yttrium tungsten nitride (YWN₃) (space group Pna2₁); HSEsol; computed E_gap 2.06 eV
Zr4N5 (space group P21/m); r²SCAN; volume per atom 12.6 Å³ per atom
rhodium cobalt antimonide (Rh₂CoSb) (space group I4/mmm); r²SCAN; net magnetization 0.55 Bohr magnetons per atom; vs measured: saturation moment per atom 0.65 μB (tetragonal D0_22 Heusler, single crystal, 2 K, magnetometry)
cesium lanthanum zinc telluride (CsLaZnTe₃) (space group Cmcm); HSE06; computed E_gap 2.32 eV; vs measured: band gap 2.12 eV (orthorhombic, approximate)
CsCa₂SmCu₈Si₆As₂ (space group P4/mmm); r²SCAN (remark: 4f moments left out); net magnetization 0.00 Bohr magnetons per atom
MoRe2As7 (space group I4/mmm); HSE06; computed E_gap 1.31 eV
gallium aluminum nitride (Ga₂AlN₃) (space group P4̄m2); HSE06; computed E_gap 3.33 eV; vs measured: Ga2AlN3 (alloy, P63mc): band gap 4.09 eV (film, photoluminescence peak)
Fe₂Pd₇ intermetallic (space group Fmmm), (133) slab; r²SCAN; E_vac − EF 4.86 eV
ZnHfTeO₆ (space group P312); r²SCAN; B0 136 GPa
ScCo3B2 (space group P6/mmm), no spin; r²SCAN; formation energy per atom -0.45 eV atom⁻¹
Mn₃SnBi intermetallic (space group R3̄m); r²SCAN; calculated density 7.99 g/cm^3; energy above the convex hull of competing phases 94 meV/atom; cohesive energy 3.01 eV atom⁻¹; density of states at the Fermi energy 0.58 per eV per atom
In₂SbP (space group I4̄2d), Ca substitutional on In; a hydrogen-like model (on r²SCAN's band mass) (remark: a hydrogen-like estimate); energy separation between the deepest defect level and the nearest band edge 0.02 eV; calcium acceptor ionization energy 0.02 eV
Ca₂Y₇Pd₆ intermetallic (space group R3), H in an interstitial position; r²SCAN; H binding energy (one added atom) 0.98 eV; volume change on inserting one H atom -0.1 Å3; change in total magnetic moment of the cell on adding one H atom 0.00 μ_B
cobalt tellurite (CoTeO₃) (space group R3̄), scheme: MBD-FI, parts: layers; HSE06+TS (on r²SCAN+U+rVV10's structures); exfoliation energy from HSE06 with the Tkatchenko–Scheffler correction 17.1 meV/Å^2
Hg5Zr11N7 (space group R3m); r²SCAN; volume per atom 16.1 Å³ per atom
Zr₆CoAu₂ intermetallic (space group P6̄2m); r²SCAN; calculated density 9.13 g/cm^3; energy above the convex hull of competing phases 49 meV/atom; cohesive energy 5.42 eV atom⁻¹; density of states at the Fermi energy 1.29 per eV per atom